DFT (PBE) run on tetragonal Au3Cd in No. 139 finished: formation energy = -0.14 eV per atom
r2SCAN+U, scaled to measurement run on SrZnF4 in I41/a finished: energy of Mn²⁺'s emission from r2SCAN+U = 2.12 eV
r2SCAN+rVV10 run on PaHfTc2 in Fm-3m, (210) surface finished: surface energy = 2.19 J/m²
PET-MAD, on a structure that it relaxed and DFT didn't run on fluorite-type PtIn2, (111) surface finished: adsorption energy of H by a learned potential, which relaxed the structure = -0.14 eV, adsorption energy of CO by a learned potential, which relaxed the structure = -0.71 eV, adsorption energy of H less that of CO by a learned potential, which relaxed the structure = 0.57 eV
r2SCAN+rVV10 run on TaVO5 in P21/c finished: volume = 15.8 Å³ per atom [observed: TaVO5 (Pnma): volume 16.19 Å³/atom (diffraction)]
Our DFT code (PBEsol) run on Si: the Si(001) surface with 1 C, 1 O and 1 H added, structure 9ed982 finished: energy from the start = 0.07 eV
DFT (r2SCAN) run on Rh2O3(II) finished: calculated least direct gap = 0.98 eV [observed: Rh2O3 (III, Pbca): band gap 1.2 eV]
hybrid DFT (HSE06) run on trigonal Tl4V2O7 in No. 164 finished: calculated band gap = 3.13 eV
r2SCAN+rVV10 run on trigonal ZnInIO6 in No. 163 finished: density = 6.47 g/cm³, cohesive energy = 3.65 eV/atom
Our DFT code (PBEsol) run on Ge: germanium with 2 O added and 1 Ge removed, in charge state −2, structure bb4e51 finished: energy from the start = -0.26 eV
DFT (r2SCAN) run on U3Fe4Ge4 in Immm finished: net magnetic moment = 0.21 μB per atom
DFT (r2SCAN) run on hexagonal LaNi4Cu in No. 187 finished: formation energy = -0.22 eV per atom [observed: LaNi4Cu (P6/mmm): formation enthalpy -34.2 kcal/mol (298 K, aluminum solution calorimetry)]
DFT (r2SCAN) run on tetragonal PaSn2O4Cl in No. 123 finished: static permittivity that screens a point charge = 54.2
DFT (r2SCAN) run on orthorhombic MgCd in No. 51 finished: formation energy = -0.10 eV per atom [observed: formation enthalpy -16.7 kJ/mol for MgCd (298 K)]
DFT (r2SCAN) run on orthorhombic CaRu2B2 in No. 70, (111) surface finished: surface energy = 1.51 J/m²
r2SCAN+rVV10, against HSE06's band edges run on Pb3I4Br2 in R-3m, Bi on Pb's site finished: defect's deepest level, from the nearer band edge = 0.65 eV, donor level below the conduction-band bottom = 0.65 eV, defect's acceptor level, above the valence-band top = 2.25 eV
DFT (r2SCAN) run on UIrSi3 in I4mm finished: volume = 17.1 Å³ per atom
VASP (PBE) run on NV⁻ in 3C-SiC with cap Ge and side Sn and back Sn at (0, +2, +2)% strain finished: zero-field splitting D = 1709 MHz, rhombic splitting E = 57.1 MHz, contact coupling a of ¹³C at C1 = 102 MHz, dipolar coupling b of ¹³C at C1 = 18.1 MHz
DFT (r2SCAN) run on hexagonal YAlO3 in P63/mmc finished: shear modulus = 90 GPa, Young's modulus = 233 GPa
DFT (r2SCAN) run on hexagonal MnRhP in No. 189 finished: volume = 13.4 Å³ per atom
hybrid DFT (HSE06) run on PrAlO3 in R-3c (remark: 4f levels left out) finished: calculated least direct gap = 5.63 eV
r2SCAN+U run on CsCo3O6 in P-31m finished: density = 4.65 g/cm³, energy above competing phases = -7 meV/atom
DFT (r2SCAN) run on orthorhombic Li2BaO2 in No. 62 finished: density = 4.86 g/cm³, energy above competing phases = 83 meV/atom, cohesive energy = 4.39 eV/atom
hybrid DFT (HSE06) run on tetragonal Ca3BN3 in No. 123 finished: calculated band gap = 1.33 eV
r2SCAN+rVV10 run on rhombohedral Cs2Ta3SnSb4 in No. 166, (0001) surface finished: surface energy = 0.16 J/m²
HSE (32% exact exchange) run on C defect in Al22Ga24In2N48 (+2% strain) finished: energy over the unstrained binaries = 35 meV per cation
r2SCAN+rVV10 run on monoclinic Li2SnS3 in No. 9 finished: net magnetic moment = 0.00 μB per atom
VASP (mBJ) run on 20 um 2H-AlGa3N4 with 4E15/cm3 doping finished: breakdown voltage = 5860 V, log10 of the tunnelling current at breakdown = -10.8 A/cm², field at which electrons ionise 10⁴ times per cm = 5.10 MV/cm, electrons' drift velocity at breakdown = 0.806 10⁷ cm/s, holes' ionisation threshold = 5.23 eV
DFT (r2SCAN) run on monoclinic CsLi2(OH)3 in No. 11 finished: formation energy = -1.58 eV per atom
a fit to the RPA's screening (on r2SCAN's bands) run on TlSbF6 in R-3 finished: inverse range of the screening = 1.36 Å⁻¹
r2SCAN+rVV10 run on hexagonal Mo3B2S9 in No. 189 finished: formation energy = -0.78 eV per atom
VASP (PBEsol) run on GaAs with 32% AlAs, doped with 10^17.5 cm⁻³ Zn, grown at 425 °C with anion share 0 (remark: in holes, at the solubility limit) finished: log10 of the doping limit per cm³ = 18.33